Calculated properties

According to DFT-r2SCAN, Be1 Mg1 Te2 [Pmn2₁, #31] has a refractive index for polarisation parallel to the a-axis of 2.438, a refractive index nb (E ∥ b) of 2.449 and a n (E ∥ c) of 2.432. At the DFT-r2SCAN level, C₈H₄O₄Sn [C2, #5] shows a refractive index nb (E ∥ b) of 1.744, a RI for light linearly polarised in the direction θ = 17° (from z), φ = 180° (from x) of 1.763 and a RI for light linearly polarised in the direction θ = 73° (from z), φ = 0° (from x) of 1.980. At the DFT-r2SCAN level, δ-GaSe [P6₃mc, #186] shows an ordinary index of refraction no (E ⊥ c) of 2.719 and a n (E ∥ c) of 2.384. As measured, GaSe (phase not stated) has a refractive index of 2.899 (at 1150 nm, in the basal plane) and a refractive index of 2.72 (single crystal, at 694 nm, along c, 293 K). At the DFT-r2SCAN level, Cu2BeSiSe4 [I-42m] shows an ordinary index of refraction no (E ⊥ c) of 2.762 and a n (E ∥ c) of 2.907. According to DFT-r2SCAN, As1 In3 Se2 Te1 [Cm, #8] has a RI for light linearly polarised in the direction θ = 26° (from z), φ = 180° (from x) of 2.862, a RI for light linearly polarised in the direction θ = 64° (from z), φ = 0° (from x) of 2.890 and a refractive index nb (E ∥ b) of 2.942. According to r2SCAN and r2SCAN+rVV10, orthorhombic SiP [Cmc21] has a refractive index for polarisation parallel to the a-axis of 3.113, a refractive index nb (E ∥ b) of 3.001 and a n (E ∥ c) of 2.577. At the DFT-r2SCAN level, Al1 As1 S1 Si1 [P3m1, #156] shows an ordinary index of refraction no (E ⊥ c) of 2.836 and a n (E ∥ c) of 2.268. According to r2SCAN and r2SCAN+rVV10, Cd2 Mg1 Se3 [Imm2, #44] has a refractive index for polarisation parallel to the a-axis of 2.361, a refractive index nb (E ∥ b) of 2.350 and a n (E ∥ c) of 2.347. At the DFT-r2SCAN level, Ga1 In1 S2 Se2 Zn1 [P1, #1] shows a RI for light linearly polarised in the direction θ = 79° (from z), φ = 173° (from x) of 2.439, a RI for light linearly polarised in the direction θ = 73° (from z), φ = 80° (from x) of 2.457 and a RI for light linearly polarised in the direction θ = 20° (from z), φ = −65° (from x) of 2.472. According to r2SCAN and r2SCAN+rVV10, Al1 In1 Se6 Zn3 [R3, #146] has an ordinary index of refraction no (E ⊥ c) of 2.489 and a n (E ∥ c) of 2.521. At the DFT-r2SCAN level, Na3Sr(CO3)(PO4) [P21] shows a refractive index nb (E ∥ b) of 1.533, a RI for light linearly polarised in the direction θ = 7° (from z), φ = 0° (from x) of 1.562 and a RI for light linearly polarised in the direction θ = 83° (from z), φ = 180° (from x) of 1.570. In experiments on it, the refractive index is 1.565 (crawfordite, at 589 nm, greatest principal value, natural sample, about 0.81 Sr per formula). According to r2SCAN and r2SCAN+rVV10, As1 Ca1 Se1 Y1 [R3m, #160] has an ordinary index of refraction no (E ⊥ c) of 2.944 and a n (E ∥ c) of 2.738. At the r2SCAN and r2SCAN+rVV10 level, F8 I2 Pb5 [R3m, #160] shows an ordinary index of refraction no (E ⊥ c) of 2.090 and a n (E ∥ c) of 2.124. According to DFT-r2SCAN, Si1 Te1 [Cmc2₁, #36] has a refractive index for polarisation parallel to the a-axis of 3.457, a refractive index nb (E ∥ b) of 2.993 and a n (E ∥ c) of 3.332. At the DFT-r2SCAN level, La3GaO6 [Cmc21] shows a refractive index for polarisation parallel to the a-axis of 2.001, a refractive index nb (E ∥ b) of 1.996 and a n (E ∥ c) of 2.020. At the DFT-r2SCAN level, Ca1 O13 Si3 Y4 [P6₃, #173] shows an ordinary index of refraction no (E ⊥ c) of 1.845 and a n (E ∥ c) of 1.837. When Ca1 O13 Si3 Y4 (P63/m) is measured, the refractive index is 1.831 (single crystal, in the basal plane, 300 K, Nd-doped) and the refractive index is 1.816 (single crystal, along c, 300 K, Nd-doped). According to r2SCAN and r2SCAN+rVV10, Ba2 In1 Sb1 Se5 [Cmc2₁, #36] has a refractive index for polarisation parallel to the a-axis of 2.987, a refractive index nb (E ∥ b) of 2.623 and a n (E ∥ c) of 2.669. At the r2SCAN and r2SCAN+rVV10 level, Ga2 Te3 [Imm2, #44] shows a refractive index for polarisation parallel to the a-axis of 3.122, a refractive index nb (E ∥ b) of 3.103 and a n (E ∥ c) of 3.098. According to r2SCAN and r2SCAN+rVV10, Si1 Te2 [I-42d, #122] has an ordinary index of refraction no (E ⊥ c) of 2.861 and a n (E ∥ c) of 2.837. At the DFT-r2SCAN level, rhombohedral BiAlO₃ shows an ordinary index of refraction no (E ⊥ c) of 2.351 and a n (E ∥ c) of 2.289. According to r2SCAN and r2SCAN+rVV10, Sr2MgBiSb [Cmc21] has a refractive index for polarisation parallel to the a-axis of 3.029, a refractive index nb (E ∥ b) of 2.966 and a n (E ∥ c) of 3.000. According to r2SCAN and r2SCAN+rVV10, ordered Ga₀.₅Al₀.₅PS₄ [P222, #16] has a refractive index for polarisation parallel to the a-axis of 1.986, a refractive index nb (E ∥ b) of 2.074 and a n (E ∥ c) of 1.915. According to DFT-r2SCAN, O4 Si1 Zn2 [I-42m, #121] has an ordinary index of refraction no (E ⊥ c) of 1.745 and a n (E ∥ c) of 1.734. In the lab, O4 Si1 Zn2 (R-3) shows a refractive index of 1.691 (powder, at 589 nm, in the basal plane, grain immersion in white light). In the lab, O4 Si1 Zn2 (willemite, R-3) shows a refractive index of 1.719 (single crystal, at 589 nm, along c, approximate). According to r2SCAN and r2SCAN+rVV10, Mg3Si2O5(OH)4 [P31m] has an ordinary index of refraction no (E ⊥ c) of 1.567 and a n (E ∥ c) of 1.561. In the lab, Mg3Si2O5(OH)4 (chrysotile) shows a refractive index of 1.53 (at 589 nm, single value) and a refractive index of 1.55 (at 589 nm, single listed index).